{"compound": "ordered In0.2Al0.8", "space_group": "R-3m", "method": "DFT (PBE)", "lattice parameter a [Å]": 3.005, "c lattice constant [Å]": 36.18, "crystallographic density D_x [g cm⁻³]": 3.922, "mean NN distance [Å]": 2.860}
{"compound": "ordered CdS0.25Se0.75", "space_group": "P3m1", "method": "r2SCAN meta-GGA", "formation energy [eV per atom]": -0.76}
{"compound": "Li4OS", "space_group": "P-43m", "method": "MACE-MPA-0 (machine-learned potential)", "V/N [Å3/atom]": 18.1}
{"compound": "Al3MgB8", "space_group": "Pmmm", "system": "(001) plane strained biaxially by +2.4%", "method": "PET-MAD-S 1.6 (machine-learned potential)", "min. optical phonon freq. at Γ (imag. as negative) [cm-1]": 203.1}
{"compound": "MoHfS3Te", "space_group": "P3m1", "method": "PBE+D3(BJ)", "V/N [Å3/atom]": 20.4}
{"compound": "LaPO4", "space_group": "Cmcm", "method": "DFT (PBE)", "crystallographic density D_x [g cm⁻³]": 5.366, "mean NN distance [Å]": 1.769, "lattice parameter a [Å]": 3.924, "lattice constant b [Å]": 13.18, "c lattice constant [Å]": 5.598, "mean distance d_avg of the 6 nearest atoms from the P site [Å]": 1.946, "experiment": "LaPO4 (monazite, P21/c): density = 5.08 g/cm³ (calculated from cell)"}
{"compound": "ordered Ge0.5Si0.5O2", "space_group": "Fmmm", "system": "at 16 GPa", "method": "r2SCAN meta-GGA", "maximum distance from O to its first-shell neighbors [Å]": 1.672, "relative change in volume ΔV/V_0 [%]": -11.20}
{"compound": "CaZnO2", "space_group": "Cm", "method": "BLYP", "calculated minimum direct band gap [eV]": 2.042}
{"compound": "ordered Ta0.5Nb1.5Se3", "space_group": "Pm", "system": "(001) plane strained biaxially by -1%", "method": "PW91+SOC", "calculated band-gap energy [eV]": 0.00}
{"compound": "HfZrSr2O6", "space_group": "Amm2", "system": "at 6 GPa", "method": "DFT (PBE)", "remark": "doubtful", "hole effective mass m_h* harmonically averaged over directions [m_e]": 1.270}
{"compound": "PbO", "space_group": "Pmn2_1", "system": "lattice fixed to that of SnO", "method": "DFT-LDA", "remark": "without LO-TO splitting", "top zone-centre optical mode [cm-1]": 427}
{"compound": "Mg3Zn2Se5", "space_group": "C2/m", "method": "DFT (PBE)", "calculated band-gap energy [eV]": 0.42}
{"compound": "TaBiY2O7", "space_group": "Imma", "method": "BLYP", "calculated band-gap energy [eV]": 2.24}
{"compound": "SrMgS2", "space_group": "P4/mmm", "method": "DFT-LDA", "V/N [Å3/atom]": 22.3}
{"compound": "Sn2SiGeO8", "space_group": "Pmmm", "system": "(001) plane strained biaxially by -1%", "method": "DFT (PBEsol)", "maximum distance from Sn to its first-shell neighbors [Å]": 2.037, "relative change in the (001) interplanar spacing [%]": 0.377}
{"compound": "Lu3Sb5O12", "space_group": "I-43m", "method": "r²SCAN0", "calculated minimum direct band gap [eV]": 5.138}
{"compound": "Fe2VTi", "space_group": "P4/mmm", "method": "MACE-MPA-0 (machine-learned potential)", "min. optical phonon freq. at Γ (imag. as negative) [cm-1]": 157.4}
{"compound": "ZrTiO4", "space_group": "C2/m", "system": "-1.5% biaxial strain in the (001) plane", "method": "DFT (PBE)", "V/N [Å3/atom]": 12.9}
{"compound": "ordered Ti0.25Zr0.75O2", "space_group": "I4/mmm", "system": "at 2 GPa", "method": "r2SCAN meta-GGA", "lattice parameter a [Å]": 5.010, "c lattice constant [Å]": 10.01, "crystallographic density D_x [g cm⁻³]": 5.939, "mean NN distance [Å]": 2.139, "minimum distance from Ti to its nearest neighbors [Å]": 2.124, "maximum distance from Ti to its first-shell neighbors [Å]": 2.124}
{"compound": "ordered PdGe0.5Si0.5", "space_group": "P2_1", "system": "(001) plane strained biaxially by -1.2%", "method": "PET-OMat-S (machine-learned potential)", "V/N [Å3/atom]": 15.7}
{"compound": "NbTi2VSi4", "space_group": "Pmmm", "method": "DFT (PBEsol)", "crystallographic density D_x [g cm⁻³]": 5.141, "mean NN distance [Å]": 2.552, "lattice parameter a [Å]": 3.484, "lattice constant b [Å]": 4.342, "c lattice constant [Å]": 7.513, "mean distance d_avg of the 12 nearest atoms from the Nb site [Å]": 2.738}
{"compound": "Ni2Pd3CoSi3", "space_group": "I-4m2", "system": "at 3 GPa", "method": "AM05", "DOS within ~0.2 eV of E_F [states/eV per atom]": 0.654}
{"compound": "hexagonal diamond Si", "space_group": "P6_3/mmc", "system": "+0.8% axial strain in the [0001] direction", "method": "GFN1-xTB (tight binding)", "remark": "without LO-TO splitting", "top zone-centre optical mode [cm-1]": 437, "experiment": "unstrained Si (4-layer polytype, P63/mmc): highest zone-centre phonon = 516 cm⁻¹ (powder, Raman at room temperature)"}
{"compound": "Ga3InSe3S", "space_group": "P3m1", "method": "r²SCAN+D3(BJ)", "formation energy [eV per atom]": -0.67}
{"compound": "Al5Mo", "space_group": "R-3c", "method": "EAM (force field)", "remark": "doubtful: it relaxed to a cell whose proportions differ from the given one's by over 8%", "V/N [Å3/atom]": 17.0, "experiment": "volume = 15.47 Å³/atom (diffraction)"}
{"compound": "MoGeC2", "space_group": "P3m1", "method": "DFT (PBEsol)", "min. optical phonon freq. at Γ (imag. as negative) [cm-1]": 77.88}
{"compound": "CuAuCsCl3", "space_group": "Ama2", "system": "+0.8% axial strain in the [100] direction", "method": "DFT (PBE)", "maximum distance from Cu to its first-shell neighbors [Å]": 2.263, "average lateral strain [%]": -0.173}
{"compound": "NbAs2", "space_group": "I4/mmm", "method": "MACE-MPA-0 (machine-learned potential)", "V/N [Å3/atom]": 16.9, "experiment": "NbAs2 (C2/m): volume = 18.01 Å³/atom (295 K, diffraction)"}
{"compound": "GeS", "space_group": "R3m", "system": "-2% axial strain in the [0001] direction", "method": "DFT (PBE)", "V/N [Å3/atom]": 20.8, "experiment": "unstrained GeS (Pnma): volume = 20.54 Å³/atom (diffraction)"}
{"compound": "Mg3NiRhO6", "space_group": "R-3c", "method": "PBE+U", "V/N [Å3/atom]": 11.3}
{"compound": "Mg3Hf2O7", "space_group": "Cmc21", "system": "+4.5% biaxial strain in the (001) plane, other dimensions held", "method": "vdW-DF-C09", "average electron effective mass [m_e]": 0.37}
{"compound": "Ruddlesden-Popper Sr2ZrO4", "space_group": "I4/mmm", "system": "+2.4% biaxial strain in the (001) plane, other dimensions held", "method": "PET-MAD-S 1.6 (machine-learned potential)", "ΔE vs. the undeformed cell [meV per atom]": 15.28, "half-trace of the in-plane stress tensor (compression negative) [GPa]": 6.174}